DFT results

Formula  Symmetry  Case  observed  Theory  Remark  Result
TiB  Pnma, #62  -  formation enthalpy -160.25 kJ/mol (298 K)  r2SCAN+D4  -  heat of formation -0.93 eV atom⁻¹
ferroelectric NaNO2  -  -  bulk modulus 21.9 GPa (single crystal, X-ray diffraction in a diamond anvil cell)  PBE, Reuss's bound, as under hydrostatic pressure  -  incompressibility 22 GPa
double perovskite Ca3WO6  -  -  volume 12.91 Å³/atom (diffraction)  vdW-DF-cx  -  cell volume per atom 12.7 Å³/atom
SmCrO3  Pnma, #62  -  -  RPBE  in its own antiferromagnetic order; 4f moments left out  net magnetic moment μ 0.00 μ_B/atom
L12 Zr3Al  -  -  volume 21.18 Å³/atom (diffraction)  HSE06 hybrid DFT  -  cell volume per atom 20.9 Å³/atom
orthorhombic Ag8SiS6  -  -  -  vdW-DF-cx  it relaxed far from the starting structure  heat of formation -0.20 eV atom⁻¹
defect chalcopyrite CdGa2S4  -  -  volume 22.37 Å³/atom (diffraction)  SCAN  -  cell volume per atom 22.7 Å³/atom
AlB2-type MgB2  -  -  volume 9.68 Å³/atom (diffraction)  optB86b-vdW  -  cell volume per atom 9.6 Å³/atom
V6O13  C2/m, #12  -  -  SCAN  -  V spin moment 0.75 Bohr magnetons; O spin moment 0.14 Bohr magnetons
Cs2CdGe3Se8  P2_12_12_1, #19  on the r2SCAN+rVV10 structure  band gap 2.49 eV (orthorhombic)  PBE0  -  calculated band gap 3.07 eV
δ-Y2S3  -  -  band gap 2.58 eV (monoclinic)  HSE06 hybrid DFT  -  calculated band gap 2.39 eV
RbAuI3  C2/m, #12  -  -  vdW-DF3-opt2  -  heat of formation -0.66 eV atom⁻¹
CsCl-type HfCo  -  -  formation enthalpy -85.7 kJ/mol (by direct synthesis calorimetry)  r2SCAN+D3  -  heat of formation -0.42 eV atom⁻¹
L10 FePt  P4/mmm  -  volume 13.70 Å³/atom (diffraction)  DFT (PBE)  -  cell volume per atom 14.0 Å³/atom
langbeinite-type Tl2Cd2(SO4)3  -  -  -  rVV10  -  incompressibility 37 GPa
skutterudite CoP3  -  -  -  DFT (PBEsol)  -  elastic tensor component C33 345 GPa; elastic tensor component C44 117 GPa; elastic tensor component C66 117 GPa